Simulation summary

According to r2SCAN, ordered Ba$_4$AgAsSe$_{1.5}$S$_{0.5}$ in P-4m2 has a magnetic moment of 0.00 μB per atom.
At the r2SCAN level, Ba$_2$XeO$_6$ in Fm-3m shows a magnetic moment of 0.00 μB per atom.
At the r²SCAN+rVV10 level, CdBeTe$_2$ in P-42c shows a magnetic moment of 0.00 μB per atom.
At the r2SCAN level, Hf$_5$C$_3$Bi$_2$ in I4/mmm shows a magnetic moment of 0.00 μB per atom.
According to r²SCAN+rVV10, ZnBeTe$_2$ in P-4m2 has a magnetic moment of 0.00 μB per atom.
At the HSE06+D3 level, BiB$_3$O$_6$ in Pca2$_1$ shows a magnetic moment of 0.00 μB per atom.
According to r²SCAN+rVV10, CsTi$_3$InSn$_4$ in P6/mmm (remark: the magnetic order is undecided) has a magnetic moment of 0.00 μB per atom.
According to r²SCAN+rVV10, BaHfS$_3$ in Pnma has a magnetic moment of 0.00 μB per atom.
At the HSE06 level, OsW$_{11}$O$_{36}$ in P4mm (remark: the magnetic order is undecided) shows a magnetic moment of 0.04 μB per atom.
At the r²SCAN+rVV10 level, Li$_3$BiZn$_2$O$_6$ in P3$_1$12 shows a magnetic moment of 0.00 μB per atom.
According to r2SCAN, Mg3BeAl4Si4C9 in Cmcm has a magnetic moment of 0.00 μB per atom.
According to LDA, In$_2$Ti$_4$N$_3$ in R-3m has a magnetic moment of 0.00 μB per atom.
At the r²SCAN+rVV10 level, Cs$_2$TiS$_3$ in Cmcm shows a magnetic moment of 0.00 μB per atom.
At the r²SCAN+rVV10 level, KAlOS in Cmce shows a magnetic moment of 0.00 μB per atom.
According to r²SCAN+rVV10, CuInSe2 in Pbam has a magnetic moment of 0.00 μB per atom.
According to r2SCAN, LiBaCu in P4/nmm has a magnetic moment of 0.00 μB per atom.
According to r2SCAN, FeCu in Cmme has a magnetic moment of 0.00 μB per atom. In the lab, FeCu (alloy, Fm-3m) shows a saturation moment per atom of 1.162 μB (0 K, saturation magnetization).
According to r²SCAN+rVV10, Ba6Ti4O13(O2) in P4/nmm has a magnetic moment of 0.00 μB per atom.
At the r2SCAN level, Sr3Cu3Mn2O4S3 in P2 shows a magnetic moment of 0.00 μB per atom.
According to r2SCAN, Sr$_7$Ru$_{12}$O$_{36}$(O$_2$)$_2$ in P-1 has a magnetic moment of 0.00 μB per atom.
At the r2SCAN level, CoNiSi in P6$_3$/mmc shows a magnetic moment of 0.00 μB per atom.
According to PBEsol, Ti$_{15}$S$_{16}$ in Cm has a magnetic moment of 0.00 μB per atom.
According to r2SCAN, Ca$_2$Pd$_7$Al in P4/mmm has a magnetic moment of 0.00 μB per atom.
According to r²SCAN+rVV10, CsKAgNbS$_4$ in I-4 has a magnetic moment of 0.00 μB per atom.